The (11-20) face of NiAs-type magnesium telluride (#194) (film 8.4 angstroms in thickness) was studied in r2SCAN, where its calculated E_gap equals 2.32 eV. Experiment gives bulk MgTe (F-43m) a band gap of 3.5 eV (quoted in the Experimental column of Table 1).
Ti-site Mg (10-fold site) in Ti3Co5 (#65) (1 out of 12) was studied in PBEsol, where its electronic density of states near the Fermi level (within about 0.4 eV) equals 0.855 states/eV per atom, its spin polarization P close to the Fermi level equals -18.24 %, its total spin moment m_s of the cell equals 3.678 μ_B and its largest local magnetic moment (spin contribution) equals 0.750 μ_B.
The (010) face of TiGeN2O (#9) (film 6.0 angstroms in thickness) was studied in HISS, where its calculated E_gap equals 3.79 eV.
The (110) surface of Ti8N3O2 (C2/m) (5.0 Å film) was studied in LDA (remark: doubtful: it includes the strain energy of another functional's geometry), where its specific surface energy equals 2.58 J m-2.
A (100) film of TiNb2Ga2 (about 14 Å thick (on the ordered crystal's own axes), with Ge for the outermost Ga) was studied in HSE06, where its total magnetic moment per atom equals 0.23 μB per atom.
Ge-site Pb (site 4 of 12) in ordered Ge0.75Si0.25 (#160) (1 out of 36) was studied in r2SCAN+SOC (remark: doubtful: it includes the strain energy of another functional's geometry), where its substitution energy equals 0.97 eV.
The (10-10) surface of NbCo2 (P63/mmc) (4.1 Å film) was studied in r2SCAN, where its electronic density of states near the Fermi level (within about 0.2 eV) equals 0.728 states/eV per atom, its spin polarization P close to the Fermi level equals -30.36 % and its largest local magnetic moment (spin contribution) equals 1.972 μ_B.
Within r2SCAN, Cs2PdAuO4 (#38) is found to have a lattice parameter a of 5.999 Å, a unit cell dimension b of 5.194 Å, a lattice parameter c of 12.52 Å, a volumetric mass density of 5.392 g/cm3, an average nearest-neighbour interatomic distance of 2.235 Å and a shortest interatomic contact of 1.983 Å.
The (010) face of InGaAl2N4 (#12) (film 6.0 angstroms in thickness) was studied in HSE06, where its calculated smallest valence-to-conduction band gap at the same k-point equals 0.642 eV.
Within HSE12s, the (100) face of Co2NiCu (#119) (film 5.3 angstroms in thickness) is found to have a total magnetic moment per atom of 1.23 μB per atom.
Within PET-OMAD-S (machine-learned potential), PtPd2Al (#140) is found to have a lowest zone-center optical phonon frequency (negative if imaginary) of 60.86 cm⁻¹.
The (010) face of Co2AgCu2Al5 (#8) (film 6.0 angstroms in thickness) was studied in PET-OMat-S (machine-learned potential), where its specific surface energy equals 1.40 J m-2.
The (101) surface of TaW4Mo5 (P4/mmm) (9.3 Å film) was studied in r2SCAN (remark: doubtful), where its electronic density of states near the Fermi level (within about 0.2 eV) equals 0.730 states/eV per atom.
Co3Ni2Cu5 (#156) was studied in PET-OMat-S (machine-learned potential), where its B_0 equals 167 GPa.
The (101) surface of Nb4CrSi3 (I4/mcm) (10.9 Å film) was studied in HISS, where its electronic density of states near the Fermi level (within about 0.2 eV) equals 0.321 states/eV per atom.
Within BEEF-vdW, Mn2Fe (#12) (remark: doubtful: it includes the strain energy of another functional's geometry) is found to have a formation enthalpy of 0.08 eV per atom.
Mg substituting for Ag in Co3Ag (P-6m2) (1 in 9) was studied in PET-OMat-S (machine-learned potential), where its substitution energy equals -0.99 eV.
Within LDA+U, Te-site Mn (4-fold site) in Te4O9 (#148) (1 out of 8) is found to have a total spin moment m_s of the cell of 3 μ_B and a largest local magnetic moment (spin contribution) of 2.987 μ_B.
Within HSE06, Nb substituting for Mg in MgO (Fm-3m) (12.5% Nb) is found to have a calculated maximum bandgap in the neighbourhood of the Fermi energy of 3.993 eV, a calculated HOMO-LUMO gap of 1.319 eV and a total spin moment m_s of the cell of 3 μ_B. As measured, undoped MgO (rock salt, Fm-3m) has a band gap of 7.7 eV.
Within RS-DDH, Cl-site Se (1-fold site) in potassium μ-oxo-bis(pentachlororuthenate(IV)) (K4Ru2OCl10) (#139) (1 out of 20) is found to have a calculated maximum bandgap in the neighbourhood of the Fermi energy of 2.563 eV, a calculated HOMO-LUMO gap of 2.563 eV, a total spin moment m_s of the cell of 1 μ_B and a largest local magnetic moment (spin contribution) of 1.119 μ_B.
wurtzite AlAs (P63mc) was studied in PBEsol, where its V/N equals 22.8 Å³ per atom. When AlAs (F-43m) is measured, the volume is 22.67 Å³/atom (diffraction).
Se-site As in Cd6SSe2Te3 (#25) (1 out of 4) was studied in r2SCAN+rVV10 (remark: doubtful: the moment doesn't fit the electron count, so bands are partly filled on this k-mesh), where its total spin moment m_s of the cell equals 0.556 μ_B and its largest local magnetic moment (spin contribution) equals 0.178 μ_B.
Within HSE06, RbNaSe (#129) is found to have a formation enthalpy of -1.20 eV per atom.
Within PBEsol, the neutral Zn vacancy in BaMgAu2Zn2 (#12) (24 atoms/cell) is found to have an electronic density of states near the Fermi level (within about 0.4 eV) of 0.433 states/eV per atom.